Calculated properties

r²SCAN+rVV10, harmonic gives K3SbS4 in Cmc21 (remark: without LO-TO splitting) a maximum zone-center phonon frequency (no LO-TO splitting) of 377 cm-1. As measured, it has a highest zone-centre phonon of 390 cm⁻¹ (powder, Raman). PBE+D3 gives orthorhombic SrBi2Nb2O9 in #36 (remark: without LO-TO splitting) a maximum zone-center phonon frequency (no LO-TO splitting) of 861 cm-1. revTPSS gives β-MnS in F-43m (remark: without LO-TO splitting) a maximum zone-center phonon frequency (no LO-TO splitting) of 287 cm-1. In experiments on MnS (rock salt, Fm-3m), the highest zone-centre phonon is 185 cm⁻¹ (infrared reflectance). rVV10 gives AlTi4N3 MAX phase (remark: without LO-TO splitting) a maximum zone-center phonon frequency (no LO-TO splitting) of 587 cm-1. Experiment gives it a highest zone-centre phonon of 592 cm⁻¹ (300 K, Raman scattering). revPBE predicts that cubic SrTiO3 in Pm-3m (remark: without LO-TO splitting) has a maximum zone-center phonon frequency (no LO-TO splitting) of 495 cm-1. Experiment gives it a highest zone-centre phonon of 546.1 cm⁻¹ (cubic perovskite, single crystal, 300 K, FTIR reflectivity). HSEsol gives B1 RbF (remark: without LO-TO splitting) a maximum zone-center phonon frequency (no LO-TO splitting) of 152 cm-1. In the lab, RbF (Fm-3m) shows a highest zone-centre phonon of 156 cm⁻¹ (far-infrared reflection). BEEF-vdW predicts that corundum-type Mg4Ta2O9 in P-3c1 (remark: without LO-TO splitting) has a maximum zone-center phonon frequency (no LO-TO splitting) of 788 cm-1. Measurements on it find a highest zone-centre phonon of 823 cm⁻¹ (powder, 84 K, Raman scattering). r²SCAN+D3 gives wolframite NiWO4 (remark: without LO-TO splitting) a maximum zone-center phonon frequency (no LO-TO splitting) of 878 cm-1. When it is measured, the highest zone-centre phonon is 891 cm⁻¹ (wolframite, monoclinic, powder, Raman).